Computed values

NiIrMnTa (space group Pmmm)
functional: PBEsol+SOC
density of states within about 0.2 eV of the Fermi level: 0.861 states/eV per atom
largest spin moment on one atom: 1.938 μB
largest orbital moment on one atom, in size: 0.016 μB

antiperovskite Ca3SnO (space group Pm-3m), at 0.5 GPa
functional: optB88-vdW
volume: 22.2 Å³ per atom
measured: Ca3SnO (Pm-3m) at ambient pressure: volume 22.59 Å³/atom (diffraction)

RhAuMnHf (space group F-43m)
functional: DFT-PBEsol
formation energy: -0.35 eV per atom

Sc6InGaAl4N12 (space group Cm)
functional: DFT-r2SCAN
formation energy: -1.50 eV per atom

Mn2LaSiN (space group Cmcm), +1.5% strain applied along the [100] axis
functional: PBEsol+U
largest spin moment on one atom: 4.002 μB

CoBa2B2O6 (space group R-3m), under biaxial strain of +1.2% in the (0001) plane
functional: HSEsol
largest spin moment on one atom: 2.736 μB

Al2ScLaO6 (space group P4/mmm), applied [100]–[001] shear of +0.75%
functional: DFT-PBEsol
hole mass (harmonic mean over directions): 0.765 m_e
energy relative to the unstrained cell: 0.223 meV/atom
shear stress: 0.961 GPa

ZnRuSr2O6 (space group C2/m)
functional: DFT-HSE06
magnetic moment: 0.20 μB per atom